Computed values

With MN15, we obtain for CrGaF₆ (R-3, #148) a computed band gap of 7.0 eV.

With DFT-LDA, we obtain for Ni₅Ag₄ (I4/mmm, #139) (on the lattice of Pd5Ag4) a net magnetic moment of 0.3 μB per atom.

Calculations on ZrV₃N₄ (Cmmm, #65) with revTPSS (remark: doubtful) yield a density of states within about 0.2 eV of the Fermi level of 0.618 states/eV per atom, a spin polarisation near the Fermi level of 32.51 % and a largest spin moment on one atom of 0.964 μB.

Calculations on B2 RuAl with HSE yield a volume of 13 Å³ per atom. In the lab, it shows a volume of 13.39 Å³/atom (diffraction).

Calculations on Mg₂HfIn (P4/mmm, #123) with DFT-LDA yield a computed band gap of 0.0 eV.

Calculations on Pb3MgSe4 (I4/mmm) with HSE yield an onset of strong absorption (10 per μm) of 1.971 eV, a reflectance at 589 nm of 44.14 %, a refractive index at 589 nm of 4.844, an extinction coefficient at 589 nm of 0.729, a refractive index at 193 nm of 1.267 and an extinction coefficient at 193 nm of 1.554.

With GGA-PBEsol, we obtain for HfZrB (P2/m) (+1.6% biaxial strain in the (001) plane, other dimensions held) a computed band gap of 0.0 eV.

Calculations on Rb2SrSn2S4 (C2/m) (+1% biaxial strain in the (001) plane) with r²SCAN yield a volume of 31 Å³ per atom.

Calculations on NbMo₅Ir₂ (P-4m2, #115) with SevenNet-l3i5 (machine-learned potential) yield a bulk modulus of 257 GPa.

With SCAN+rVV10, we obtain for Sb₂S₂Te (I4/mmm, #139) a volume of 25 Å³ per atom.

With GFN1-xTB (tight binding), we obtain for TiNb₃S₈ (P-3m1, #164) (-2% biaxial strain in the (0001) plane) (remark: doubtful: the cell isn't fully relaxed) a volume of 15 Å³ per atom.

With GFN1-xTB (tight binding), we obtain for Al2B6N5P3 (P3m1) (+2% uniaxial strain along [1-100]) a computed band gap of 0.0 eV.

With PET-OMat-S (machine-learned potential), we obtain for W₅Al₂C₃ (R-3m, #166) an elastic constant C44 of 114.2 GPa, a Poisson's ratio (Hill average) of 0.310, a longitudinal speed of sound in a polycrystal of 5.133 km/s, a transverse speed of sound in a polycrystal of 2.695 km/s and an elastic Debye temperature of 382.4 K.

With GGA-PBEsol, we obtain for rock-salt InP (Fm-3m, #225) (at 1 GPa) a bulk modulus of 90 GPa. When InP (NaCl, Fm-3m) is measured, the bulk modulus is 130 GPa (high-pressure phase, extrapolated to zero pressure, ADXD).

Calculations on SrPdAs (P-6m2, #187) (on the lattice of BaPdAs) with LDA (VWN) yield a density of states within about 0.2 eV of the Fermi level of 0.509 states/eV per atom and a mean Fermi velocity of 5.732 10⁵ m/s.

With HSE, we obtain for Sc₃SiS₂ (Immm, #71) (+1% biaxial strain in the (001) plane) a computed band gap of 0.0 eV.

Calculations on Al4PSb3 (R3m) with r²SCAN yield a volume of 27 Å³ per atom.

Calculations on YInRu₂O₇ (Imma, #74) with r2SCAN+rVV10 (remark: not the ground state) yield a formation energy of -2.0 eV per atom.

With HSE, we obtain for RbNbO₃ (R3m, #160) a density of 5.486 g/cm³, a mean distance to the nearest neighbour of 2.050 Å, a lattice constant a of 5.774 Å, a lattice constant c of 7.120 Å and a mean distance from the Rb site to its 12 nearest neighbours of 2.897 Å.

Calculations on CsScSe₂ (C2/c, #15) with GGA-PBEsol yield a transverse speed of sound in a polycrystal of 1.293 km/s and an elastic Debye temperature of 130.2 K.

Calculations on Nb₆CuP₂ (P-62m, #189) with PET-MAD-S 1.6 (machine-learned potential) yield a shear modulus (Hill average) of 83.89 GPa, a Young's modulus (Hill average) of 219.4 GPa, an elastic constant C11 of 297.9 GPa, an elastic constant C12 of 156.6 GPa, an elastic constant C13 of 127.5 GPa and an elastic constant C33 of 293.0 GPa.

Calculations on FeCu₂Al₄ (R3m, #160) (R3m order with 75% unlike pairs) with r²SCAN yield a computed band gap of 0.0 eV.

Calculations on Hf₆CoS₂ (P-62m, #189) with PET-OMat-S (machine-learned potential) yield a volume of 18 Å³ per atom.

With GGA-PBEsol, we obtain for Ti₂TaMoCo₁₂ (Fmm2, #42) a density of states within about 0.4 eV of the Fermi level of 1.264 states/eV per atom, a spin polarisation near the Fermi level of -25.13 % and a largest spin moment on one atom of 0.791 μB.

Calculations on FeRuGa (Cm, #8) with GGA-PBEsol (remark: not the ground state) yield a volume of 13 Å³ per atom.

With GGA-PBEsol, we obtain for SnGe₄SiN₈ (I-4, #82) (remark: without LO-TO splitting) a highest zone-center phonon frequency of 857 cm⁻¹.

With HISS, we obtain for ScAuTe2 (R-3m) (remark: without LO-TO splitting) a highest zone-center phonon frequency of 219 cm⁻¹.

With r2SCAN+rVV10, we obtain for PtP₂O₂ (R-3m, #166) a volume of 16 Å³ per atom.

Calculations on La₃Pt₂Ge₂ (Immm, #71) (on the lattice of La3Ni2Ge2) with r²SCAN yield a density of states within about 0.2 eV of the Fermi level of 0.563 states/eV per atom.

Calculations on MnCo (Pm-3m) with GGA-PBEsol yield a density of 8.533 g/cm³, a mean distance to the nearest neighbour of 2.433 Å, a lattice constant a of 2.809 Å and a mean distance from the Co site to its 8 nearest neighbours of 2.433 Å.

With HSE, we obtain for BaSrGe₄O₆ (Amm2, #38) a computed smallest direct gap of 2.275 eV and a hole mass (harmonic mean over directions) of 0.470 m_e.

With r²SCAN, we obtain for YbLa₂O₄I (P4/mmm, #123) (+2% biaxial strain in the (001) plane) (remark: 4f levels left out) an energy relative to the unstrained cell of 8.972 meV/atom and a mean in-plane stress, positive in tension of 3.782 GPa.